Calculated properties

DFT-r2SCAN run on KCuNiO3 (space group C2/c, monoclinic) finished: calculated band-gap energy = 0.47 eV
an optimally tuned hybrid with spin-orbit coupling run on NaMgSb (space group P4/nmm, tetragonal) finished: calculated band-gap energy = 1.64 eV
r2SCAN+rVV10 run on TlCaBr3 (space group R3c, rhombohedral) finished: calculated band-gap energy = 4.41 eV
r2SCAN+U run on ZnFeO3 (space group R3, rhombohedral) finished: calculated band-gap energy = 0.14 eV
DFT-HSE06 run on TlBaInThTe5 (space group Cmc21, orthorhombic) finished: calculated band-gap energy = 1.49 eV
HSE06+D3 run on As2O3 (space group P321) finished: calculated band-gap energy = 3.94 eV; vs expt.: As2O3 (monoclinic, P21/c): band gap 4.0 eV
DFT-PBE run on Eu2HfZrO6 (space group I4/m, tetragonal) finished: calculated band-gap energy = 0.26 eV
r2SCAN+rVV10 run on LiCuNb2Se4 (space group Pnnm, orthorhombic) finished: calculated band-gap energy = 0.65 eV
DFT-HSE06 run on tetragonal MgF2 finished: calculated band-gap energy = 9.47 eV; vs expt.: band gap 12.4 eV (reflectance)
r2SCAN+U+rVV10 run on KVMoF6 (space group Pmmm, orthorhombic) finished: calculated band-gap energy = 1.87 eV
DFT-r2SCAN run on YTh2SiN5 (space group P-4c2, tetragonal) finished: calculated band-gap energy = 2.10 eV
DFT-PBEsol run on MoB3 (space group P-6m2, hexagonal) finished: calculated band-gap energy = 0.00 eV